Computed values

| compound | symmetry | system | measured | functional | remark | result |
|---|---|---|---|---|---|---|
| L21 Co2FeGe | - | - | saturation moment per atom 1.42 μB (polycrystal, saturation magnetisation at 5 K) | DFT-LDA | - | net magnetic moment 1.3 μB/atom |
| Ba3V2O8 | R-3m | -0.5% uniaxial strain along [1-100] | unstrained Ba3V2O8 (R-3m): volume 15.70 Å³/atom (diffraction) | DFT (PBEsol) | - | volume 15 Å³/atom |
| La2Pd4Pt2In intermetallic | C2/m, No. 12 | - | - | PET-OMat-S (machine-learned potential) | without LO-TO splitting | highest zone-center phonon frequency 227 cm-1 |
| In7La4Li2MgPt2 | P1, No. 1 | - | - | DFT (PBEsol) | - | theoretical band gap 0.0 eV |
| CaYZn2Ga2 | P-3m1 | - | - | SevenNet-l3i5 (machine-learned potential) | - | elastic constant C44 21.82 GPa; Poisson's ratio (Hill average) 0.304; longitudinal speed of sound in a polycrystal 4.073 km/s; transverse speed of sound in a polycrystal 2.163 km/s; elastic Debye temperature 259.8 K |
| cubic SrSnO3 | Pm-3m | - | SrSnO3 (orthorhombic, Pnma): density 6.56 g/cm³ (powder, X-ray density) | HSE06 hybrid DFT | - | lattice constant a 4.060 Å; density 6.311 g/cm³; mean distance to the nearest neighbour 2.198 Å; shortest distance from Sr to its first shell of neighbours 2.871 Å; longest distance from Sr to its first shell of neighbours 2.871 Å |
| Pt2Ni2Ge3Si | Pm | - | - | PET-OMat-S (machine-learned potential) | - | bulk modulus 138 GPa |
| NbVMo4 | P21/m | +2.4% biaxial strain in the (001) plane, other dimensions held | - | r2SCAN meta-GGA | doubtful | energy relative to the unstrained cell 28.93 meV/atom |